{"formula": "tetragonal KLi2NbS4", "sg": "I-42m, tetragonal", "xc": "HSE", "computed direct band gap [eV]": 3.07}
{"formula": "orthorhombic CuNiVO4", "sg": "Cmcm, orthorhombic", "xc": "r2SCAN+U", "shear modulus [GPa]": 54, "E-modulus [GPa]": 145}
{"formula": "(0001)-oriented trigonal Cs4Zr15C12S6 surface", "sg": "P-3, trigonal", "xc": "r2SCAN+rVV10", "E_surf [J/m^2]": 0.05}
{"formula": "orthorhombic Hf4NiAg2Te", "sg": "Cmcm, orthorhombic", "xc": "r²SCAN", "magnetization M [μB/atom]": 0.00}
{"formula": "orthorhombic Cu2SbTe2", "sg": "Pnma, orthorhombic", "xc": "r²SCAN", "magnetization M [μB/atom]": 0.00}
{"formula": "rhombohedral ordered Sc0.5Al0.5N", "sg": "R-3m, rhombohedral", "xc": "HSE", "computed direct band gap [eV]": 3.88}
{"formula": "(110)-oriented tetragonal Mg4Ni3O8 surface", "sg": "I4/mmm, tetragonal", "xc": "r²SCAN", "remark": "may be polar", "E_surf [J/m^2]": 1.19}
{"formula": "LiMn2Si2Te6", "sg": "P312", "xc": "r²SCAN", "magnetization M [μB/atom]": 0.82}
{"formula": "C15 LuRh2", "sg": "Fd-3m, cubic", "xc": "r²SCAN", "volume per atom [Å³ per atom]": 17.0, "lab value": "volume = 17.04 Å³/atom (diffraction)"}
{"formula": "Hf2TeS3", "sg": "C2/m", "xc": "r2SCAN+rVV10", "magnetization M [μB/atom]": 0.00}
{"formula": "monoclinic SiAs2O7", "sg": "P2_1, monoclinic", "xc": "r²SCAN", "E_form [eV/atom]": -1.70}
{"formula": "hexagonal Ga12O17", "sg": "P6_3mc, hexagonal", "xc": "r²SCAN", "E_form [eV/atom]": -1.96}
{"formula": "(310)-oriented cubic Mg3InN surface", "sg": "Pm-3m, cubic", "xc": "r²SCAN", "E_surf [J/m^2]": 0.96}
{"formula": "(001)-oriented orthorhombic BaLa3Ga4 surface", "sg": "Pmmn, orthorhombic", "xc": "r2SCAN+rVV10", "electron work function [eV]": 2.13}
{"formula": "tetragonal Ba5Nb16O25", "sg": "I4/mmm, tetragonal", "xc": "r²SCAN", "incompressibility [GPa]": 185}
{"formula": "(110)-oriented chalcopyrite ZnSnSb2 surface", "xc": "RPBE", "remark": "on (110), C next to Sn, O to Sb", "dissociative adsorption barrier of gas-phase CO2 (RPBE) [eV]": 1.89}
{"formula": "LaIrC2", "sg": "P41", "case": "(113) surface", "xc": "r²SCAN", "E_surf [J/m^2]": 1.37}
{"formula": "tetragonal BiNb6O10(AsO4)5", "sg": "P-4, tetragonal", "xc": "r2SCAN+rVV10", "E_form [eV/atom]": -2.07}
{"formula": "ScWN3", "sg": "I4/m", "xc": "r²SCAN", "E_form [eV/atom]": -1.03}
{"formula": "(001)-oriented orthorhombic Ba2AuO3 surface", "sg": "Cmcm, orthorhombic", "xc": "r2SCAN+rVV10", "remark": "may be polar", "E_surf [J/m^2]": 0.82}
{"formula": "monoclinic AgVMoTeO8", "sg": "C2, monoclinic", "xc": "r²SCAN", "E_form [eV/atom]": -1.70}
{"formula": "monoclinic Cs5Rb10Cu15SbO4(AsO4)9", "sg": "Cm, monoclinic", "xc": "r²SCAN", "volume per atom [Å³ per atom]": 18.3}
{"formula": "monoclinic Y2HfO5", "sg": "C2/c, monoclinic", "xc": "HSE", "static k value": 17.2}
{"formula": "orthorhombic K2MgBeP2", "sg": "Ibam, orthorhombic", "xc": "r²SCAN", "magnetization M [μB/atom]": 0.00}
{"formula": "tetragonal LiTl5Ag4S10", "sg": "I-4, tetragonal", "case": "temperature: 300", "xc": "a constant relaxation time in r2SCAN with spin-orbit coupling", "undoped Seebeck coefficient at 300 K [μV K⁻¹]": -183}
{"formula": "Nb2O5", "sg": "C2/c", "xc": "HSE", "computed direct band gap [eV]": 4.41, "lab value": "Nb2O5 (orthorhombic, Pbam): band gap = 3.5 eV"}
{"formula": "tetragonal La3RhTe2", "sg": "I4/mmm, tetragonal", "xc": "r2SCAN+rVV10", "volume per atom [Å³ per atom]": 31.8}
{"formula": "trigonal Hf2Hg2N", "sg": "P-3m1, trigonal", "xc": "r²SCAN", "shear modulus [GPa]": 65, "E-modulus [GPa]": 167}
{"formula": "Sm2Ta2O7Cl2", "sg": "C2/m", "xc": "DD-r2SCANH", "remark": "4f levels left out", "offset of the lowest direct gap above the band gap computed with DD-r²SCANH [eV]": 0.05}
{"formula": "Y2CoMnO6", "sg": "Cm", "xc": "HSE", "computed Eg [eV]": 2.40}
{"formula": "rhombohedral CsLaO2", "sg": "R-3m, rhombohedral", "xc": "r2SCAN+rVV10", "magnetization M [μB/atom]": 0.00}
{"formula": "monoclinic AlMoO3", "sg": "P2_1/m, monoclinic", "xc": "r2SCAN+U", "mass density [g/cm3]": 4.76, "signed distance to the hull of all other phases (positive above) [meV/atom]": 89}